First-principles data

Crystal; Space group; Case; Functional; Remark; Result; experiment
BaSrZrGeO6; F-43m; neutral Sr-on-Ba antisite, 40-atom cell; HSE06@PBE; -; "calculated largest gap near EF 5.991 eV; calculated HOMO-LUMO energy gap ΔEHL 5.991 eV"; -
(110) Fe2CoNi surface; P4/mmm, #123; 6.2 Å film; AM05; doubtful: it includes the strain energy of another functional's geometry; surface energy γ 2.62 J/m^2; -
Ti2CoNiSi8; Cmmm, #65; Si_{i}^{0}, 24-atom cell; DFT-LDA; -; density of states within about 0.4 eV of the Fermi energy 0.334 states/eV per atom; -
BiBa3N; P63/mmc; -; AM05; -; ΔEf -1.02 eV atom⁻¹; -
AgInTe2 (silver indium ditelluride); R-3m, #166; (11-20) surface plane, 8.4 Å film; r2SCAN meta-GGA; -; density of states within about 0.2 eV of the Fermi energy 0.243 states/eV per atom; -
InSbSe3; R3m, #160; 2D form, 2 layers; r2SCAN+D4; doubtful; E_vac − E_CBM 4.38 eV; -
TiB (titanium monoboride); Pnma, #62; v_{Ti}^{0}, 32-atom cell, Ti-rich; r2SCAN meta-GGA; -; defect formation energy 5.23 eV; -
AgO4I; I-42m; under -1% of biaxial strain in the (001) plane (on the ordered crystal's own axes); PBEsol+D3(BJ); -; "calculated largest gap near EF 1.513 eV; calculated HOMO-LUMO energy gap ΔEHL 0.304 eV"; unstrained AgO4I (I41/a): band gap = 1.69 eV (direct)
MgZnO2; C2/m; (010) surface, 7.5 Å film; HSE06 hybrid DFT; -; calculated minimum direct band gap 2.439 eV; MgZnO2 (alloy, P63mc): band gap = 4.5 eV (film)
ZrSiO4; Imm2; neutral Si vacancy, 36-atom cell, from the pure elements; SevenNet-l3i5+D3(BJ) (machine-learned potential); -; defect formation energy 13.09 eV; -
Mg2ScGa3O8; Cm, #8; Al_{Ga} (site 3 of 3), 1 in 6; DFT (PBE); -; "cell parameter a 17.02 angstrom; unit-cell parameter b 3.270 angstrom; length of lattice vector c 5.665 angstrom; average distance from the impurity site to the 5 nearest atoms 1.865 angstrom; atomic volume change ΔΩ/Ω0 -1.317 %"; -
ZrTiO4 (zirconium titanate); C2/m, #12; (110) surface plane, 11.0 Å film; r2SCAN+D3(BJ); doubtful: it includes the strain energy of another functional's geometry; surface energy γ 0.99 J/m^2; -
Si2GeO6; C2, #5; v_{Si}^{0}, 36-atom cell; HSE06 hybrid DFT; -; "calculated HOMO-LUMO energy gap ΔEHL 2.753 eV; total magnetization of the cell 4 μB; largest local magnetic moment (spin contribution) 0.842 μB"; -
(11-20) InGaPSb surface; P3m1, #156; 8.4 Å film; DFT (PBEsol); -; E_vac − E_CBM 3.90 eV; -
Be3CdO4; Pm, #6; Ag_{Cd}, 1 in 4; PBEsol0; -; "calculated HOMO-LUMO energy gap ΔEHL 1.882 eV; total magnetization of the cell 1 μB; largest local magnetic moment (spin contribution) 0.373 μB"; -
(010) TlBS3 surface; P21/c, #14; 5.9 Å film; r2SCAN+rVV10; -; calculated electronic band gap 2.47 eV; -